Calculated properties

compound  symmetry  case  measured  functional  result
CaY$_{2}$HfO$_{6}$  R3  -  -  r2SCAN  computed bandgap 5.1 eV
Ag$_{4}$MgSnTe$_{4}$  Cm  -  -  HSEsol  computed direct band gap 1.20 eV; density ρ 6.86 g/cm3
CeNiAs  P-6m2  -  -  r2SCAN  average volume per atom 19 Å³/atom
CaFe$_{4}$Au$_{3}$O$_{12}$  Im-3  -  -  r2SCAN  magnetization M 0.0 Bohr magnetons per atom
Hf$_{2}$Ti$_{3}$Ni$_{2}$Os$_{3}$  Pmma  -  -  r2SCAN  E$_{form}$ -0.7 eV atom⁻¹
CoFe$_{2}$TiO$_{6}$  R3  -  -  r2SCAN+U  average volume per atom 10 Å³/atom
VI3  Fddd  -  VI3 (R-3): saturation moment per atom = 0.3 μB (magnetization)  r2SCAN+rVV10  magnetization M 0.5 Bohr magnetons per atom
CsInBr$_{3}$  Fm-3m  -  -  HSEsol  average volume per atom 37 Å³/atom
Zr5Sb4  P63/mcm  -  -  PBEsol  E$_{form}$ -0.8 eV atom⁻¹
AcTh$_{2}$P$_{2}$  I4$_{1}$/amd  -  -  r2SCAN  magnetization M 0.0 Bohr magnetons per atom
FeCo4  Pnma  -  -  PBE  E$_{form}$ 0.0 eV atom⁻¹
Rb$_{2}$TiO$_{3}$  Cmcm  gap: HSE06  -  the Bethe-Salpeter equation (on r2SCAN's bands)  BSE binding energy of the lowest singlet exciton 1.650 eV; energy offset ΔE of the lowest optically bright exciton from the lowest singlet state 58 meV; total oscillator strength density of the lowest-lying bright exciton 0.55 per nm³; oscillator strength f of the lowest-energy bright exciton, maximized over light polarization 1.7 per nm³; E(S$_{1}$) − E(T$_{1}$) 72.9 meV
NbNiGe  Pnma  -  -  r2SCAN  average volume per atom 14 Å³/atom
Ba$_{3}$Hf$_{2}$ZrO$_{9}$  P4/mmm  -  -  HSE06  computed bandgap 4.9 eV
CuUO$_{4}$  P2$_{1}$/c  -  -  r2SCAN+U  magnetization M 0.0 Bohr magnetons per atom
UMgRu$_{2}$  Fm-3m  -  -  PBE  largest local moment 1.24 μB; J$_{s}$ 0.20 T; absolute spin polarisation at the Fermi level 69 %; energy change from FM to the most stable non-FM ordering 33.4 meV per magnetic atom
Fe$_{3}$O$_{5}$  C2/c  -  -  r2SCAN+U  density ρ 4.98 g/cm3
BaAg2As4  I4/mmm  -  -  HSE06  computed bandgap 0.0 eV
CoFe$_{2}$Se$_{4}$  Pban  element: Fe  -  PBEsol+U+V (U and V by linear response)  PBEsol+U+V max. site moment 3.53 μB
LiYbSn  P-6m2  spin-paired calculation  -  r2SCAN  E$_{form}$ -0.6 eV atom⁻¹
Lu$_{2}$OSe$_{2}$  P2$_{1}$/c  -  -  r2SCAN+rVV10  magnetization M 0.0 Bohr magnetons per atom
CaAgBi  P6$_{3}$mc  -  -  HSE06  computed direct band gap 0.17 eV
RbLuHfO$_{4}$  Pnma  -  -  HSEsol  computed direct band gap 5.48 eV; density ρ 8.45 g/cm3
LuAuIn  P-62m  -  -  r2SCAN  magnetization M 0.0 Bohr magnetons per atom
Zr$_{3}$V$_{5}$N$_{4}$  Pmm2  -  -  PBE  average volume per atom 12 Å³/atom
Mn$_{2}$VCl$_{6}$  R-3  -  -  PBE  largest local moment 4.32 μB; J$_{s}$ 0.35 T; energy change from FM to the most stable non-FM ordering -58.5 meV per magnetic atom
ErNiGe$_{2}$  Immm  -  volume = 17.06 Å³/atom (293 K, diffraction)  PBE  average volume per atom 18 Å³/atom
Tm$_{6}$FeBi$_{2}$  P-62m  -  -  r2SCAN  density ρ 10.30 g/cm3; decomposition energy ΔE$_{d}$ (compound minus competing phases) -20 meV per atom; DOS at E$_{F}$ 0.61 per eV per atom
Co$_{3}$Ga$_{2}$Ge$_{2}$  R3m  -  -  r2SCAN  density ρ 8.59 g/cm3; crystal binding energy relative to isolated atoms 4.04 eV atom⁻¹; DOS at E$_{F}$ 0.264 per eV per atom
CoIr  P4/mmm  -  -  r2SCAN  bulk elastic modulus 261 GPa
Ta2ScLaN5  Cmcm  -  -  PBE  density ρ 9.15 g/cm3; decomposition energy ΔE$_{d}$ (compound minus competing phases) 13 meV per atom; crystal binding energy relative to isolated atoms 7.06 eV atom⁻¹; DOS at E$_{F}$ 0.23 per eV per atom
Fe$_{5}$O$_{8}$  C2/m  -  -  r2SCAN  ΔE = E(FM) − E(lowest order, noncollinear included) 394 meV per magnetic atom